Simulation summary

When orthorhombic Ga6La4O15 (Ima2) is calculated with HSE06 hybrid DFT, the calculated minimum direct band gap is 4.73 eV.
We ran HSE06 hybrid DFT on orthorhombic Lu2EuO4 (Pnma) and found that its calculated minimum direct band gap is 2.06 eV and its calculated Eg^SOC is 1.90 eV.
When rhombohedral ScLiS2 (R-3m) is calculated with HSE06 hybrid DFT, the calculated minimum direct band gap is 3.65 eV.
We ran HSE06 hybrid DFT on tetragonal SnK2Te5 (I4/mcm) and found that its calculated minimum direct band gap is 1.05 eV.
When rhombohedral IrGd6O12 (R-3) is calculated with HSE06 hybrid DFT, the calculated minimum direct band gap is 2.10 eV and the calculated Eg^SOC is 1.88 eV.
When CsBaBr3 (R3c) is calculated with r²SCAN+rVV10, the calculated minimum direct band gap is 5.00 eV.
We ran HSE06 hybrid DFT on ilmenite lithium metaniobate and found that its calculated minimum direct band gap is 5.61 eV, its calculated Eg^SOC is 5.61 eV, its ρ_calc is 4.40 g/cc and its energy above the convex hull of competing phases is 24 meV atom⁻¹. When LiNbO3 (R3c) is measured, the smallest direct gap is 4.3 eV (single crystal, 298 K, direct transition), the optical gap is 3.8 eV (single crystal, onset of fundamental absorption, approximate) and the density is 4700 kg/m³ (single crystal, trigonal 3m).
When rhombohedral SbSiTe3 (R-3) is calculated with HSE06 hybrid DFT, the calculated minimum direct band gap is 0.98 eV and the calculated Eg^SOC is 0.71 eV. As measured, it has a band gap of 0.6 eV (powder, optical absorption edge).